Computed values

| Compound | Symmetry | System | Theory | Result | measured |
|---|---|---|---|---|---|
| GaBr₂I | C2/m, monoclinic | in the ScBr₂I lattice | HSE06+D3 | nearest-neighbor distance averaged over all atoms 2.627 angstrom; mean bond length between the Ga site and its 6 nearest neighbours 2.654 angstrom | - |
| PtPb₄Se₂Te₃ | I4mm, tetragonal | - | r2SCAN | mass per unit volume 8.711 g/cm³; nearest-neighbor distance averaged over all atoms 2.903 angstrom; lattice parameter a 4.368 angstrom; c 31.26 angstrom; mean bond length between the Pt site and its 6 nearest neighbours 2.917 angstrom | - |
| VSi2 | Pnma | - | PBEsol | atomic volume 13.3 Å³ per atom | VSi2 (P6422): volume 12.82 Å³/atom (diffraction) |
| CoRh6Pd | P4/mmm | - | r2SCAN | magnetic moment per atom 0.08 μB/atom | - |
| NaLiZnS₂ (sodium lithium zinc sulfide) | P3m1, trigonal | - | r2SCAN | hole effective mass (harmonic mean over directions) 0.796 mₑ | - |
| C₄H₉P₇ | P2₁/m, monoclinic | - | rVV10 | electronic density of states near the Fermi level (within about 0.4 eV) 0.091 states/eV per atom | - |
| Ni2Cu7 | Immm | - | MACE-MPA-0 (machine-learned potential) | incompressibility 144 GPa | - |
| WCo3Si4 | R3 | - | BLYP | electronic density of states near the Fermi level (within about 0.2 eV) 0.756 states/eV per atom | - |